We ran PET-OMAD-S (machine-learned potential) on TaGe2 [I4/mmm] and found that its V/N is 15.9 A^3/atom. Experimentally, TaGe2 (P6222) has a volume of 15.79 Å³/atom (diffraction).
We ran DFT-LDA on CoNi3Sn4 [R3] and found that its enthalpy of formation is -0.09 eV/atom.
When Ge2ZrTiO6 [P4/mmm] is calculated with MACE-MPA-0 (machine-learned potential), the V/N is 13.4 A^3/atom.
We ran SevenNet-l3i5 (machine-learned potential) on Zn4InScO7 [P63/mmc] and found that its c44 is 42.22 GPa, its isotropic Poisson ratio (VRH) is 0.345, its longitudinal acoustic velocity (polycrystalline average) is 6.116 km/s, its transverse acoustic velocity vT in polycrystalline form is 2.976 km/s and its θD from elastic constants is 424.8 K.